DFT results

formula	symmetry	case	functional	remark	result	experiment
MnTeO3	P21/c	-	HSE06	not the ground state	calculated band gap 3.00 eV	-
Mg3Cd2ZnSe6	P3m1	-	PBEsol	-	volume 26.2 Å³ per atom	-
LiBiO2	P4/nmm	-	LDA	-	hole mass (harmonic mean over directions) 0.263 m_e; median energy of the optical transitions 3.927 eV	-
Ru5Ni2Si2Ge2	P3m1	-	revTPSS	-	density of states within about 0.4 eV of the Fermi level 0.771 states/eV per atom	-
Ti4CrN4	I4/m	+2.4% (001) biaxial strain	CHGNet 0.3.0 (machine-learned potential)	-	volume 10.6 Å³ per atom	-
C8H12	C2/c	-	r2SCAN+D3(BJ)	-	lattice constant a 14.51 Å; lattice constant b 5.962 Å; lattice constant c 8.709 Å; density 1.116 g/cm³; mean distance to the nearest neighbour 1.126 Å; β of the conventional cell 121.3 °	b = 6.072 Å (103 K, diffraction, on the paper's own axes)
Rb2TlBr3	Immm	fixed K2TlBr3 cell	r2SCAN	-	shear modulus (Hill average) 7.64 GPa; Young's modulus (Hill average) 20.76 GPa; Poisson's ratio (Hill average) 0.359; longitudinal speed of sound in a polycrystal 2.728 km/s; transverse speed of sound in a polycrystal 1.280 km/s	-
TaAs2BiO10	Fmm2	external pressure of 8 GPa	r2SCAN	-	volume 11.2 Å³ per atom	-
PtS	P42/m	+2.25% shear strain between [100] and [001]	GFN1-xTB (tight binding)	doubtful	hole mass (harmonic mean over directions) 0.748 m_e	-
InGa4AlN6	Pmm2	-	r2SCAN	-	hole mass (harmonic mean over directions) 0.468 m_e; median energy of the optical transitions 7.731 eV	-
InGa6As7	R3m	-	MACE-MPA-0 (machine-learned potential)	-	bulk modulus 59 GPa	-
NbMo3Co3	P-6m2	uniaxially strained by -2.25% along [11-20]	HSEsol	-	calculated band gap 0.00 eV	-
NbMo3Se6Te2	P3m1	-0.8% (0001) biaxial strain	r2SCAN+D3(BJ)	doubtful: the average over energy may be far from the value at the Fermi level itself, and can even change the other way	density of states within about 0.4 eV of the Fermi level 0.264 states/eV per atom	-
BaSrBiSbO6	F-43m	-	r2SCAN50	-	volume 15.0 Å³ per atom	-
TlFeCl6	R-3	spins up-up-down	LDA+U	-	magnetic moment 0.21 μB per atom	-
ZnIn2SnN4	Pm	-	PET-MAD-S 1.6 (machine-learned potential)	-	volume 14.6 Å³ per atom	-